First-principles data

Pb₄Ti₂Sb₂O₁₃ in Imm2, no. 44 (-0.75% (100) biaxial strain) was studied in GGA-PBE (remark: doubtful), where its mh* (harmonic average over directions) equals 0.880 m₀. CdZn₄Se₅ in I4̄m2, no. 119 (uniaxial strain ∥ [110]: +0.8%) was studied in GGA-PBE, where its unit-cell parameter a equals 4.122 Å, its unit-cell edge length c equals 29.20 Å, its mass density equals 5.147 g/cm³, its nearest-neighbor distance averaged over all atoms equals 2.510 Å, its minimum first-shell coordination distance d_min of Cd equals 2.660 Å and its distance from Cd to its farthest first-shell neighbor equals 2.660 Å. Within GGA-PBE, NiPt in P3m1, no. 156 (ferromagnetically ordered) is found to have a density of states within about 0.4 eV of the Fermi energy of 1.436 states/eV per atom, a degree of spin polarisation around EF of -52.21 % and a largest local spin magnetic moment μ_spin of 0.821 μ_B. In experiments on Ni0.5Pt0.5 (alloy, Fm-3m), the ordered moment is 0.28 μB (for Ni, magnetic diffuse neutron scattering). InGaSeTe in Cm, no. 8 was studied in PET-OMAD-S+D3(BJ) (machine-learned potential), where its K0 equals 33 GPa. Ba2CoNiSe4 in P4mm was studied in GGA-PBEsol, where its heat of formation equals -1.11 eV/atom. Within r²SCAN, cubic perovskite strontium tin oxide (pressurized to 2.5 GPa) is found to have a unit-cell parameter a of 4.047 Å, a mass density of 6.370 g/cm³, a nearest-neighbor distance averaged over all atoms of 2.191 Å, a minimum first-shell coordination distance d_min of Sr of 2.862 Å, a distance from Sr to its farthest first-shell neighbor of 2.862 Å and a volumetric change of -1.436 %. In the lab, SrSnO3 (perovskite, Pnma) at ambient pressure shows a density of 6.434 g/cm³ (from unit-cell volume). Within GFN1-xTB (tight binding), SnSi₄C₅ in R3m, no. 160 (+3% (0001) biaxial strain) is found to have an average volume per atom of 12.2 A^3/atom. Within GGA-PBE, rock-salt potassium fluoride (+1.2% (111) biaxial strain) is found to have an average volume per atom of 20.2 A^3/atom. As measured, unstrained KF (Fm-3m) has a volume of 19.11 Å³/atom (diffraction). Ni₂CuAl₃ in Pm, no. 6 (-0.75% (100) biaxial strain) was studied in GGA-PBEsol, where its distance from Cu to its farthest first-shell neighbor equals 2.769 Å and its strain perpendicular to the (100) plane equals 0.913 %. Within r²SCAN, wurtzite GaP in P63mc (at 2 GPa) is found to have a unit-cell parameter a of 3.814 Å, a unit-cell edge length c of 6.293 Å, a mass density of 4.219 g/cm³, a nearest-neighbor distance averaged over all atoms of 2.341 Å and a mean distance d_avg of the 4 nearest atoms from the P site of 2.344 Å. Measurements on GaP (P63mc) find a = 3.842, c = 6.335 Å (nanostructure, synchrotron X-ray diffraction). Measurements on GaP (zincblende, F-43m) at ambient pressure find a density of 4.14 g/cm³ (300 K). CdZnTe₂ in P3m1, no. 156 was studied in PET-OMAD-S+D3(BJ) (machine-learned potential), where its average volume per atom equals 29.9 A^3/atom. alpha-Si3N4 in P31c (-3% biaxial strain in the (0001) plane, other dimensions held) was studied in GGA-PBEsol, where its effective mass of electrons equals 0.66 m₀. Measurements on Si3N4 (amorphous) find an electron mass of 0.5 m_e (film, approximate value).